Simulation summary

We ran r²SCAN on ordered Ta₀.₅Nb₀.₅Si [R3̄m] and found that its E_form is -0.1 eV per atom.

When barium iron tantalum oxide (Ba₂FeTaO₆) [P4/mmm] is calculated with GGA-PBE, the E_form is -2.6 eV per atom.

When Mn3Zn [I4/mmm] is calculated with revPBE, the E_form is 0.0 eV per atom.

When MnP-type PtGe [Pnma] is calculated with PET-OMat-S (machine-learned potential), the E_form is -0.5 eV per atom. When it is measured, the formation enthalpy is -90.79 kJ/mol (direct synthesis calorimetry).

We ran SevenNet-0 (machine-learned potential) on lutetium indium oxide (LuInO₃) [Pnma] and found that its E_form is -2.6 eV per atom.

When Fe3Au3O8 [R32] is calculated with AM05 (remark: doubtful: it includes the strain energy of another functional's geometry), the E_form is -0.5 eV per atom.

We ran GGA-PBEsol on SmYO₂F₂ [R3m] and found that its E_form is -3.7 eV per atom.

When ordered Zn₀.₅Hg₀.₅Cl₂ [P4̄m2] is calculated with PET-OMat-S+D3(BJ) (machine-learned potential), the E_form is -1.1 eV per atom.

When ordered SnS₀.₂₅Se₁.₇₅ [P3m1] is calculated with PET-OMat-S (machine-learned potential) (remark: doubtful: it includes the strain energy of another functional's geometry), the E_form is -0.1 eV per atom.

When AlBN₂ [Pmma] is calculated with LDA (remark: doubtful: it includes the strain energy of another functional's geometry), the E_form is -1.2 eV per atom.

When calcium aluminum tantalum oxide (Ca₂AlTaO₆) [P4/mmm] is calculated with revTPSS, the E_form is -3.0 eV per atom.

We ran vdW-DF-C09 on ScFeGe [P-62m] and found that its E_form is -0.6 eV per atom.